Computed values

When cubic strontium ferrate(IV) (biaxial ε∥ = -3%, (110) plane) is calculated with rVV10, the volume is 11 Å³/atom. When monoclinic Ga₃TeSe₂ (Cm, #8) is calculated with r²SCAN+D3(BJ), the volume is 27 Å³/atom. When rhombohedral RhCuS₂ (R-3m, #166) is calculated with HISS, the volume is 18 Å³/atom. When orthorhombic ZnCdS₂ (Pmn2₁, #31) is calculated with vdW-DF3-opt1, the volume is 22 Å³/atom. We ran rMS-RPBEl on tetragonal AlZn₃La (I4mm, #107) and found that its volume is 20 Å³/atom. When rhombohedral ZrTeHCl (R3m, #160) is calculated with rVV10, the volume is 20 Å³/atom. We ran r2SCAN on CaSiTeO6 (P-6c2) (+1.5% uniaxial strain along [0001]) and found that its volume is 12 Å³/atom. We ran r2SCAN on MgZn5CdSe7 (Cm) and found that its volume is 24 Å³/atom. When K2YCoO4 (Pm) is calculated with HSE06, the volume is 15 Å³/atom. When ZnSnS2 (C2/m) is calculated with PBEsol, the volume is 20 Å³/atom. We ran CHGNet 0.3.0+D3(BJ) (machine-learned potential) on α-AuO₂F₆ (4 GPa) and found that its volume is 12 Å³/atom. In the lab, AuO2F6 (P-1) at ambient pressure shows a volume of 13.27 Å³/atom (diffraction). We ran PBEsol on LaScNi4In2 (P-6m2) and found that its volume is 17 Å³/atom. We ran PBEsol on Al (P6/mmm) and found that its volume is 17 Å³/atom. Measurements on Al (Fm-3m) find a volume of 16.60 Å³/atom (diffraction). We ran vdW-DF-C09 on monoclinic AlGa₂LaSb₄ (C2/m, #12) and found that its volume is 26 Å³/atom. When In4GaP4As (I-4m2) (at 1 GPa) is calculated with r2SCAN, the volume is 25 Å³/atom. When trigonal Mg₂BaN₂ (P-3m1, #164) (9 GPa) is calculated with MS-B86bl, the volume is 15 Å³/atom.